crystal; symmetry; case; functional; remark; result; experiment
Hg2MgN2; P-3m1; -; PBE; -; "a-axis length 3.434 angstrom; c-axis lattice parameter 7.192 angstrom; calculated density 10.25 g cm⁻³; average nearest-neighbour interatomic distance 2.323 angstrom; min. NN distance for Hg 2.384 angstrom"; -
VTiP4O14; P1; (001) plane strained biaxially by +1%; PBE; -; "largest atomic spin magnetic moment 0.792 μB; E(ε) − E(0) 0.911 meV/atom; mean in-plane stress σ∥ (positive = tensile) 1.063 GPa"; -
Zn3CdS4; P3m1; (10-10) plane strained biaxially by +1.5%; LDA; -; average volume per atom 20.6 Å3/atom; -
NiIrSi; P63/mmc; -; revPBE; -; lowest q = 0 optical phonon frequency ν_opt (minus sign if imaginary) -112.9 cm^-1; -
face-centered cubic Ir; -; -; PBE; -; "elastic constant C44 259.6 GPa; orientationally averaged unscreened plasma frequency 10.42 eV; orientationally averaged ρλ figure of merit 3.739 10⁻¹⁶ Ω m²; speed of sound (shear waves, polycrystal) 3.192 km s⁻¹; ΘD (elastic) 432.1 K"; "C44 256 GPa (single crystal, 300 K), transverse speed of sound 3042 m/s (polycrystal, 293 K), Debye temperature 425 K (A1); Ir (Fm-3m): product of resistivity and mean free path 3.8 10⁻¹⁶ Ω m² (film, 295 K, by Fuchs' model, Fuchs-Sondheimer fit of resistivity against thickness)"
Co5Fe3B4; Amm2; -; PBE; -; average volume per atom 8.8 Å3/atom; -
BC8 Si; -; -; PW91; doubtful; ΘD (elastic) 625.2 K; Debye temperature 517 K (polycrystal, calorimetric, low-temperature heat capacity)
Al2CuRh; Fm-3m; -; PBE; -; average volume per atom 13.5 Å3/atom; -